Computed values

| formula | space group | method | compression modulus [GPa] | measured |
|---|---|---|---|---|
| α-SnF2 | C2/c | r2SCAN meta-GGA | 18 | bulk modulus 17.19 GPa (monoclinic, single crystal, 293 K, adiabatic, Hill average of single-crystal constants, ultrasonic pulse) |
| YCuTeS | P21/c | r2SCAN meta-GGA | 66 | - |
| BaMgCuSn2 | I-4m2 | r2SCAN meta-GGA | 48 | - |
| Y6FeTe2 | P-62m | r2SCAN+rVV10 | 59 | - |
| La3MgIn12 | P4/mmm | r2SCAN meta-GGA | 52 | - |
| TiAsS4 | P2/m | r2SCAN+rVV10 | 39 | - |
| quadruple perovskite YCu3Fe4O12 | Im-3 | r2SCAN+U | 211 | - |
| Sr2LaRuO6 | P21/c | r2SCAN meta-GGA | 134 | - |
| ordered Sn0.25Ge0.75Se | Pm | r2SCAN+rVV10 | 29 | - |
| Na2AuBi | Cmcm | r2SCAN+rVV10 | 28 | - |
| C2H4K2N8O2 | P21/c | r2SCAN+rVV10 | 29 | - |
| C25H24AgN8O3P | P1 | r2SCAN+rVV10 | 12 | - |
| Cr2CN | Pmm2 | r2SCAN meta-GGA | 334 | - |
| Cs2GeP4O13 | P-1 | r2SCAN meta-GGA | 33 | - |
| CaFeF5 | P21/c | r2SCAN+U | 56 | - |
| GaHf2Te4 | C2/m | r2SCAN+rVV10 | 31 | - |
| Ca8Cu3In4N5 | Immm | r2SCAN meta-GGA | 65 | - |
| MnSn2TeO8 | Cmmm | r2SCAN+U | 186 | - |
| ThGa2 | P6/mmm | r2SCAN meta-GGA | 101 | - |
| CaMg6NiO8 | P4/mmm | r2SCAN+U | 159 | - |
| LaAl3(BO3)4 | R32 | r2SCAN meta-GGA | 196 | - |
| LiCaBi | Pnma | r2SCAN+rVV10 | 35 | - |
| MgFe2O4 | Cmcm | r2SCAN+U | 190 | MgFe2O4 (alloy, Fd-3m): bulk modulus 176.3 GPa (ultrasonics at 300 MPa) |
| Hf6Al6N | Fd-3m | r2SCAN meta-GGA | 137 | - |
| ordered MnGa0.5Al0.5 | P4/mmm | r2SCAN meta-GGA | 101 | - |
| ordered HfPdCuIn0.5Al0.5 | P-4m2 | r2SCAN meta-GGA | 153 | - |
| ScPdPtIn | F-43m | r2SCAN meta-GGA | 146 | - |
| Zr5Sn4 | P63/mcm | r2SCAN meta-GGA | 111 | - |
| ScPd4Ga2Al | R-3m | r2SCAN meta-GGA | 146 | - |
| FeSi4P4 | P1 | r2SCAN meta-GGA | 120 | - |
| LiSrGaN2 | C2/m | r2SCAN meta-GGA | 95 | - |
| BiMnO(AsO4) | P-1 | r2SCAN+U | 61 | - |